Calculated properties

Calculations on Mg2NiCu3 in R-3m with DFT (r2SCAN) yield a lattice constant a of 4.853 Å and a lattice constant c of 12.09 Å.

With DFT (r2SCAN), we obtain for Sc substituting for Ti in Mg2TiGa in P4/mmm (1 in 8) a substitution energy of -0.61 eV.

With B3PW91, we obtain for the point defect Nb(W) in monoclinic HfWO5 in Cc (sublattice concentration 1/4) (remark: doubtful) a calculated widest gap near the Fermi level of 2.055 eV.

With DFT (r2SCAN), we obtain for a (11-20)-oriented surface of rhombohedral Au2InSn in R3m (5.9 Å slab) (remark: doubtful) a density of states within about 0.2 eV of the Fermi level of 0.376 states/eV per atom.

With r2SCAN+D3(BJ), we obtain for the point defect V(H)^0 (2-fold site) in tetragonal K2AlH5 in P4/mmm (supercell size: 32 atoms) a net spin moment of the cell of 1 μB and a largest spin moment on one atom of 0.023 μB.

Calculations on the point defect Au(Ni)^0 in tetragonal NiAu4Cu2 in I4/mmm (relative to the pure elements, supercell of 28 atoms) with vdW-DF-cx (remark: doubtful: it includes the strain energy of another functional's geometry) yield a formation energy of 0.27 eV.

With hybrid DFT (HSE06), we obtain for a (11-20)-oriented surface of rhombohedral MgTiN2 in R-3m (10.5 Å slab) an ionization energy of 4.57 eV.

Calculations on SnPO3F in P21/c with vdW-DF-cx yield a volume of 14.0 Å³ per atom. Experiment gives it a volume of 14.88 Å³/atom (diffraction).

With DFT-PBEsol, we obtain for the point defect In(Mg) (14-fold site) in rhombohedral Mg4Rh2AuCu in R-3m (sublattice concentration 1/16) (remark: doubtful) a substitution energy of -0.04 eV.

With MS0, we obtain for rhombohedral Sc2PBi in R3m a calculated band gap of 0.00 eV.

Calculations on a neutral O interstitial in Mg4TiSiO8 in C2/m (28-atom cell, from the pure elements) with hybrid DFT (HSE06) (remark: doubtful: it includes the strain energy of another functional's geometry) yield a formation energy of 1.38 eV.

Calculations on the (110) surface of AgCuIn2Bi2 in F222 (9.7 Å film) with DFT (r2SCAN) yield a calculated band gap of 0.00 eV.

Calculations on a neutral Sb vacancy (site 2 of 2) in Sr8BiSb5 in I-4 (28-atom cell, from the pure elements) with PET-OMat-S (machine-learned potential) yield a formation energy of 0.67 eV.

With AM05, we obtain for Ir substituting for Ru in La2RuCo3 in P63/mmc (1 in 6) (remark: doubtful: it includes the strain energy of another functional's geometry) a substitution energy of -0.96 eV.

With r2SCAN+SOC, we obtain for a (100)-oriented surface of stannite-type Cu2HgGeS4 (13.6 Å slab) (remark: doubtful: it includes the strain energy of another functional's geometry) a surface energy of 0.73 J/m².

Calculations on triclinic Ag7Mn in P-1 with DFT (r2SCAN) yield a magnetic moment of 0.54 μB per atom.